DFT results

At the r2SCAN level, alpha-sodium aluminate (remark: without LO-TO splitting) shows a highest-frequency Γ mode without LO–TO splitting of 682 cm-1. According to PBEsol, Cs$_{2}$GeI$_{6}$ in Fm$\bar{3}$m, cubic (uniaxial strain ∥ [110]: -3.6%, transverse dimensions constant) (remark: without LO-TO splitting) has a highest-frequency Γ mode without LO–TO splitting of 167 cm-1. According to r2SCAN, Cs2SnI6 in Fm-3m (remark: without LO-TO splitting) has a highest-frequency Γ mode without LO–TO splitting of 159 cm-1. According to REBO (force field), an isolated sheet of molybdenum disulfide (uniaxial strain of +0.5% in the sheet plane, transverse to the shortest primitive vector) (remark: without LO-TO splitting) has a highest-frequency Γ mode without LO–TO splitting of 502 cm-1. According to r2SCAN, titanium germanide (TiGe) in P6$_{3}$/mmc, hexagonal (remark: without LO-TO splitting) has a highest-frequency Γ mode without LO–TO splitting of 326 cm-1. According to SevenNet-0 (machine-learned potential), NaCa in P4/mmm (on the lattice of SrCa) (remark: without LO-TO splitting) has a highest-frequency Γ mode without LO–TO splitting of 99 cm-1. According to r2SCAN, Lu$_{2}$CH$_{2}$ in I$\bar{4}$m2, tetragonal (remark: doubtful; without LO-TO splitting) has a highest-frequency Γ mode without LO–TO splitting of 1655 cm-1. According to SevenNet-l3i5 (machine-learned potential), ScBN2 in R3m (remark: without LO-TO splitting) has a highest-frequency Γ mode without LO–TO splitting of 1026 cm-1. At the r2SCAN level, B2 WMo (remark: without LO-TO splitting) shows a highest-frequency Γ mode without LO–TO splitting of 184 cm-1. At the PBEsol level, indium gallium magnesium oxide (InGaMgO$_{4}$) in R3m, rhombohedral (remark: without LO-TO splitting) shows a highest-frequency Γ mode without LO–TO splitting of 646 cm-1. According to PBEsol, Zn$_{2}$SeTe in P3m1, trigonal (+2% isotropic strain within the (0001) plane) (remark: without LO-TO splitting) has a highest-frequency Γ mode without LO–TO splitting of 210 cm-1. At the PBEsol level, InGaAl2N4 in P-42m (+2.25% shear strain between [110] and [001]) (remark: without LO-TO splitting) shows a highest-frequency Γ mode without LO–TO splitting of 668 cm-1. At the PBEsol level, titanium orthosilicate in I4$_{1}$md, tetragonal (remark: without LO-TO splitting) shows a highest-frequency Γ mode without LO–TO splitting of 872 cm-1. At the PET-OMat-S (machine-learned potential) level, lithium thiogallate in R$\bar{3}$m, rhombohedral (remark: without LO-TO splitting) shows a highest-frequency Γ mode without LO–TO splitting of 339 cm-1. According to MACE-MPA-0 (machine-learned potential), LiSbTe$_{2}$ in R$\bar{3}$m, rhombohedral (remark: without LO-TO splitting) has a highest-frequency Γ mode without LO–TO splitting of 197 cm-1. According to GFN1-xTB (tight binding), willemite-II silicon nitride (uniaxial strain ∥ [111]: -2%) (remark: without LO-TO splitting) has a highest-frequency Γ mode without LO–TO splitting of 770 cm-1. When unstrained Si3N4 (P63/m) is measured, the highest zone-centre phonon is 1047 cm⁻¹ (Raman). At the EAM (force field) level, NiCu2Al2 in R3m (remark: doubtful: it relaxed to a cell whose proportions differ from the given one's by over 8%; without LO-TO splitting) shows a highest-frequency Γ mode without LO–TO splitting of 277 cm-1. According to PBEsol, rock-salt TiN in Fm-3m (remark: without LO-TO splitting) has a highest-frequency Γ mode without LO–TO splitting of 537 cm-1. At the PET-OMat-S (machine-learned potential) level, Na2MgSn in P63/mmc (+1.5% biaxial strain in the (0001) plane) (remark: without LO-TO splitting) shows a highest-frequency Γ mode without LO–TO splitting of 214 cm-1. According to LDA, lithium sulfide in Fm$\bar{3}$m, cubic (remark: without LO-TO splitting) has a highest-frequency Γ mode without LO–TO splitting of 400 cm-1. Experiment gives it a highest zone-centre phonon of 373 cm⁻¹ (powder, Raman spectroscopy). According to CHGNet 0.3.0 (machine-learned potential), indium cadmium fluoride (In$_{2}$CdF$_{4}$) in I4/mmm, tetragonal (remark: without LO-TO splitting) has a highest-frequency Γ mode without LO–TO splitting of 270 cm-1. At the PBEsol level, rocksalt cesium chloride (remark: without LO-TO splitting) shows a highest-frequency Γ mode without LO–TO splitting of 98 cm-1. As measured, CsCl (Pm-3m) has a highest zone-centre phonon of 101 cm⁻¹ (film, far-infrared transmission). According to PBEsol, BaSrHf2O6 in Fm-3m (remark: without LO-TO splitting) has a highest-frequency Γ mode without LO–TO splitting of 841 cm-1. According to PBE, gallium aluminum oxide (GaAlO$_{3}$) in R3c, rhombohedral (remark: without LO-TO splitting) has a highest-frequency Γ mode without LO–TO splitting of 684 cm-1.